[r²SCAN] Cu4SSeTe2 in P3m1, No. 156: N(E) within ~0.2 eV of E_F = 0.720 states/eV per atom
[HSE] AlSiP in R3m: calculated band gap E_g = 1.77 eV
[PET-OMAD-S (machine-learned potential)] V5RuGa2 in P-4m2, No. 115 (remark: without LO-TO splitting): highest Γ-point phonon frequency = 281 cm⁻¹
[vdW-DF] Hf2GeS4Se2 in Cm, No. 8, -1.5% uniaxial strain along [010], other dimensions held: calculated direct gap E_g,dir = 0.445 eV
[HSE] InAlP2 in I-42d, No. 122, +3% biaxial strain in the (001) plane: relative change in the (001) interplanar spacing = -3.177 %
[GGA-PBEsol] MgZrNi2 in Amm2, No. 38 (remark: without LO-TO splitting): highest Γ-point phonon frequency = 293 cm⁻¹
[HSE] gamma-germanium(IV) nitride, -2% uniaxial strain along [001] (remark: without LO-TO splitting): highest Γ-point phonon frequency = 887 cm⁻¹; vs measured: unstrained Ge3N4 (Fd-3m): highest zone-centre phonon = 856 cm⁻¹ (powder, Raman spectroscopy)
[GGA-PBEsol] Ba2YO3F in P4/nmm, No. 129: atomic volume = 18.2 Å^3/atom